DFT results

According to optB86b-vdW, the (001) surface of ScAu4 [I4/m] (8.1 Å film) has a work function of 4.6 eV.

At the SOGGA level, AuSr2 [No. 58] shows a density of states within about 0.4 eV of the Fermi level of 0.646 states/eV per atom.

At the HSE12 level, aluminum on the boron site in BaB2GeO6 [No. 148] (12.5% Al substitution) shows a theoretical widest gap near the Fermi level of 6.466 eV and a theoretical gap between filled and empty levels of 6.466 eV.

At the HSE06 level, an ultrathin sheet of VMoS4 shows a density of states within about 0.4 eV of the Fermi level of 0.296 states/eV per atom.

According to r²SCAN, In2Ag13 [No. 2] has a volume of 18 Å³/atom.

When CuInS2 (I-42d) is measured, the volume is 21.20 Å³/atom (diffraction). According to PET-OMat-S (machine-learned potential), roquesite (copper indium disulfide) has a volume of 22 Å³/atom.

According to r²SCAN, aluminum on the indium site (site 3 of 3) in GaIn6N7 [No. 119] (8.33% Al substitution) has a lattice constant a of 3.445 Å, a lattice constant c of 34.25 Å, a mean distance from the doped site to its 4 nearest neighbours of 1.913 Å and a change in volume per atom of -2.869 %.

At the HSE06 level, indium on the copper site (4-fold site) in paramelaconite (Cu4O3) (1-in-16 replacement) (remark: doubtful: the cell isn't fully relaxed) shows a substitution energy of 0.3 eV.